- barium erbium zinc oxide (BaEr$_2$ZnO$_5$) (Pnma): PBE0 (remark: 4f levels left out) calculated least direct gap 5.45 eV
- thallium tantalum sulfide (Tl$_3$TaS$_4$) (I-43m), lattice parameters and atomic positions from r2SCAN+rVV10: PBE0 calculated least direct gap 3.94 eV [experiment: band gap = 2.7 eV (optical absorption edge)]
- Tl$_2$BiP$_2$S$_7$ (C2/c): RPBE (remark: it relaxed far from the starting structure) calculated least direct gap 2.26 eV
- cubic spinel ZnGa$_2$O$_4$: B3LYP calculated least direct gap 4.68 eV
- Heusler Ru2TiSn (Fm-3m): B3LYP calculated least direct gap 0.96 eV
- YAG (Y$_3$Al$_5$O$_{12}$): r²SCAN+D3 calculated least direct gap 5.11 eV [experiment: optical gap = 6.2 eV (garnet, approximate, ultraviolet absorption)]
- Bi3O4Cl (C2/c), on the r2SCAN structure: TASK calculated least direct gap 4.03 eV
- Ag$_8$GeS$_6$ (Pna2$_1$): HSEsol calculated least direct gap 1.47 eV [experiment: band gap = 1.39 eV (single crystal, photocurrent quantum yield spectra)]